First-principles data

At the r²SCAN level, Ba<sub>2</sub>CaC<sub>6</sub>O<sub>6</sub>N<sub>6</sub> (R-3) shows a volume of 12.4 Å³ per atom. In experiments on Ba2CaC6O6N6 (R-3), the volume is 12.32 Å³/atom (153 K, diffraction).

According to r2SCAN+rVV10, Ca2Al2S5 (P-3m1) has a volume of 22.3 Å³ per atom.

At the r²SCAN level, Ni2ZnAl (Fm-3m) shows a volume of 11.7 Å³ per atom.

According to r²SCAN, tetragonal EuVO<sub>4</sub> (I4<sub>1</sub>/amd) has a volume of 13.9 Å³ per atom.

At the r²SCAN level, Suzuki phase Na<sub>6</sub>MnCl<sub>8</sub> shows a volume of 23.2 Å³ per atom. In the lab, it shows a volume of 23.59 Å³/atom (diffraction).

According to HSE06, CaMgSiO<sub>4</sub> olivine has a volume of 12.2 Å³ per atom. In the lab, it shows a volume of 12.24 Å³/atom (diffraction).

At the PBE0 level, PoO<sub>2</sub> (Fm-3m) shows a volume of 13.3 Å³ per atom. Experimentally, it has a volume of 14.93 Å³/atom (diffraction).

According to HSE06, CuV2O6 (P-1) has a volume of 13.1 Å³ per atom.

According to r2SCAN+rVV10, YBiTe (Pnma) has a volume of 29.6 Å³ per atom.

At the r²SCAN level, Ag<sub>2</sub>HgSiSe<sub>4</sub> (I-42m) shows a volume of 25.9 Å³ per atom.

According to r2SCAN+rVV10, As4SeS2 (R-3m) has a volume of 21.8 Å³ per atom.

According to PBE0, SmAlO3 (Pnma) has a volume of 10.4 Å³ per atom. As measured, it has a volume of 10.46 Å³/atom (diffraction).

According to r2SCAN+rVV10, CsZnTiOF<sub>5</sub> (Imma) has a volume of 15.2 Å³ per atom.

At the r²SCAN level, Y<sub>2</sub>Al (Pnma) shows a volume of 26.8 Å³ per atom.

According to HSE06+D3, GeSiO<sub>3</sub> (R-3) has a volume of 11.9 Å³ per atom.

At the r²SCAN level, Sc4O (Cmm2) shows a volume of 19.4 Å³ per atom.

At the r²SCAN level, L21 Au<sub>2</sub>HfIn shows a volume of 19.1 Å³ per atom. In the lab, it shows a volume of 17.28 Å³/atom (diffraction).

According to r2SCAN+rVV10, SiAsS (P-1) has a volume of 23.2 Å³ per atom.

At the HSE06 level, BaSrZrNbO<sub>6</sub> (F-43m) shows a volume of 13.9 Å³ per atom.

At the r²SCAN level, MgPd<sub>2</sub>Si (Fm-3m) shows a volume of 14.3 Å³ per atom.

According to r²SCAN, Zn<sub>2</sub>GeSe<sub>4</sub> (I-4) has a volume of 23.9 Å³ per atom.

According to r²SCAN, perovskite YTiO3 (Pnma) has a volume of 11.5 Å³ per atom. As measured, it has a volume of 11.55 Å³/atom (293 K, diffraction).

According to r2SCAN+rVV10, Li<sub>2</sub>HgSiTe<sub>4</sub> (I-42m) has a volume of 29.9 Å³ per atom.

At the r2SCAN+D4 level, Ta<sub>4</sub>SeS (P4mm) shows a volume of 18.1 Å³ per atom.